[DFT-PBEsol] PbZrO3 (Amm2): a = 4.118 angstrom, b lattice parameter = 5.864 angstrom, cell length c = 5.995 angstrom, ρ = 7.947 g/cm3, avg. NN distance r_NN = 2.097 angstrom, smallest separation between any lead atom and another atom = 2.356 angstrom; vs measured: a = 4.134, b = 5.89, c = 5.897 Å (diffraction, on the paper's own axes); PbZrO3 (Pbam): density 8.3 g/cm³
[DFT-r2SCAN] Sn2Ge3SSe4 (Cm): a = 12.71 angstrom, b lattice parameter = 5.812 angstrom, cell length c = 9.045 angstrom, ρ = 5.346 g/cm3, avg. NN distance r_NN = 2.587 angstrom, interaxial angle β in the conventional cell = 131.7 degrees
[DFT-PBEsol] Ga2AsP (Cm): a = 6.769 angstrom, b lattice parameter = 11.72 angstrom, cell length c = 6.441 angstrom, ρ = 4.782 g/cm3, avg. NN distance r_NN = 2.376 angstrom, interaxial angle β in the conventional cell = 90.00 degrees
[DFT-PBEsol] ordered Ni2Ge0.5Si0.5 (Pmc21), -2.4% biaxial strain in the (100) plane: a = 3.829 angstrom, b lattice parameter = 6.937 angstrom, cell length c = 4.864 angstrom, ρ = 8.623 g/cm3, avg. NN distance r_NN = 2.306 angstrom, minimum distance from Si to its nearest neighbors = 2.251 angstrom
[DFT-PBE] ordered Mo5Ge1.5Si1.5 (Fmm2), -1.2% uniaxial strain along [100]: a = 4.903 angstrom, b lattice parameter = 13.86 angstrom, cell length c = 13.93 angstrom, ρ = 8.860 g/cm3, avg. NN distance r_NN = 2.536 angstrom, minimum distance from Si to its nearest neighbors = 2.538 angstrom
[DFT (LDA)] cubic zirconium(IV) carbide: a = 4.642 angstrom, ρ = 6.855 g/cm3, avg. NN distance r_NN = 2.321 angstrom; vs measured: a = 4.699 Å (fcc, arc-melted, 14.0 wt% C overall (excess carbon), <0.4 wt% O), density 6.7 g/cm³ (ceramic, bulk density)
[DFT-PBE] SrPbSn2O6 (I-42m): a = 5.756 angstrom, cell length c = 8.379 angstrom, ρ = 7.517 g/cm3, avg. NN distance r_NN = 2.195 angstrom
[rev-vdW-DF2] PtTe (R-3m), +1.5% biaxial strain in the (0001) plane: a = 4.045 angstrom, cell length c = 19.82 angstrom, ρ = 11.45 g/cm3, avg. NN distance r_NN = 2.635 angstrom, minimum distance from Te to its nearest neighbors = 2.635 angstrom, distance from tellurium to the furthest atom in its first coordination sphere = 2.635 angstrom; vs measured: unstrained PtTe (R-3m): a = 3.958, c = 19.819 Å (295 K, powder X-ray diffraction)
[DFT-PBE] RhCuAl2 (Fm-3m): a = 6.014 angstrom, ρ = 6.730 g/cm3, avg. NN distance r_NN = 2.604 angstrom
[DFT-PBE] CdZn2O3 (C2): a = 10.74 angstrom, b lattice parameter = 4.790 angstrom, cell length c = 6.791 angstrom, ρ = 5.839 g/cm3, avg. NN distance r_NN = 2.041 angstrom, interaxial angle β in the conventional cell = 108.5 degrees
[DFT-PBEsol] Ni3Fe5 (Cmm2), at 12 GPa: a = 3.111 angstrom, b lattice parameter = 3.617 angstrom, cell length c = 14.58 angstrom, ρ = 9.216 g/cm3, avg. NN distance r_NN = 2.373 angstrom
[PBE+U] NaCa3VO6 (R-3c): a = 9.190 angstrom, cell length c = 11.19 angstrom
[PBE+D3(BJ)] Pd3Bi2AlI2 (I-4m2): a = 3.753 angstrom, cell length c = 27.86 angstrom, ρ = 8.617 g/cm3, avg. NN distance r_NN = 2.834 angstrom
[DFT-PBE] In3AlNSb3 (Pmm2), -1% biaxial strain in the (001) plane: a = 4.261 angstrom, b lattice parameter = 4.313 angstrom, cell length c = 12.43 angstrom, ρ = 5.457 g/cm3, avg. NN distance r_NN = 2.576 angstrom, minimum distance from In to its nearest neighbors = 2.349 angstrom
[DFT-PBE] LaAgTa2O7 (I-4m2): a = 3.919 angstrom, cell length c = 21.71 angstrom, ρ = 7.176 g/cm3, avg. NN distance r_NN = 2.054 angstrom, minimum distance from O to its nearest neighbors = 1.811 angstrom, distance from oxygen to the furthest atom in its first coordination sphere = 2.266 angstrom
[PBE+U] EuNdC5 (C2/c): a = 15.41 angstrom, b lattice parameter = 7.385 angstrom, cell length c = 8.156 angstrom, interaxial angle β in the conventional cell = 114.9 degrees
[DFT-PBEsol] rock-salt magnesium monosulfide, +0.75% biaxial strain in the (111) plane: a = 5.197 angstrom, ρ = 2.667 g/cm3, avg. NN distance r_NN = 2.599 angstrom, minimum distance from Mg to its nearest neighbors = 2.599 angstrom, distance from magnesium to the furthest atom in its first coordination sphere = 2.599 angstrom, out-of-plane strain normal to (111) = -0.423 %; vs measured: unstrained MgS (cubic, Fm-3m): a = 5.2 Å (298 K), density 2.68 g/cm³ (298 K)
[DFT-PBEsol] LiAgTa2O6 (R32), +1.5% biaxial strain in the (0001) plane: a = 5.429 angstrom, cell length c = 13.60 angstrom, ρ = 8.215 g/cm3, avg. NN distance r_NN = 2.042 angstrom, minimum distance from Ag to its nearest neighbors = 2.317 angstrom, distance from silver to the furthest atom in its first coordination sphere = 2.317 angstrom
[DFT-PBEsol] FeNiB2 (Pmn21), -1% biaxial strain in the (001) plane: a = 3.040 angstrom, b lattice parameter = 5.045 angstrom, cell length c = 3.964 angstrom, ρ = 7.438 g/cm3, avg. NN distance r_NN = 1.956 angstrom, minimum distance from Ni to its nearest neighbors = 2.116 angstrom
[PBE+D3(BJ)] β-indium(II) selenide (P63/mmc), at 2 GPa: a = 3.967 angstrom, cell length c = 16.31 angstrom, ρ = 5.790 g/cm3, avg. NN distance r_NN = 2.637 angstrom; vs measured: InSe (hexagonal, P63/mmc) at ambient pressure: density 5.55 g/cm³; InSe (β, P63/mmc) at ambient pressure: a = 4, c = 16.62 Å (exfoliated flakes, X-ray diffraction)
[DFT-PBE] Mn5SiP3 (C2/c): a = 12.44 angstrom, b lattice parameter = 5.482 angstrom, cell length c = 7.108 angstrom, interaxial angle β in the conventional cell = 108.6 degrees
[DFT-PBEsol] Ba3B2As4 (P212121), at 6 GPa: a = 4.381 angstrom, b lattice parameter = 12.97 angstrom, cell length c = 16.07 angstrom, ρ = 5.333 g/cm3, avg. NN distance r_NN = 2.253 angstrom, minimum distance from B to its nearest neighbors = 1.845 angstrom
[DFT-PBEsol] MnFeNi2 (I-4m2), +2.4% biaxial strain in the (001) plane (remark: not the ground state): a = 3.576 angstrom, cell length c = 7.111 angstrom, ρ = 8.331 g/cm3, avg. NN distance r_NN = 2.522 angstrom, minimum distance from Fe to its nearest neighbors = 2.522 angstrom, distance from iron to the furthest atom in its first coordination sphere = 2.529 angstrom
[DFT-PBE] BiSbO4 (Cmmm), +0.8% uniaxial strain along [001]: a = 7.174 angstrom, b lattice parameter = 7.419 angstrom, cell length c = 3.336 angstrom, ρ = 7.383 g/cm3, avg. NN distance r_NN = 2.075 angstrom, minimum distance from Sb to its nearest neighbors = 1.971 angstrom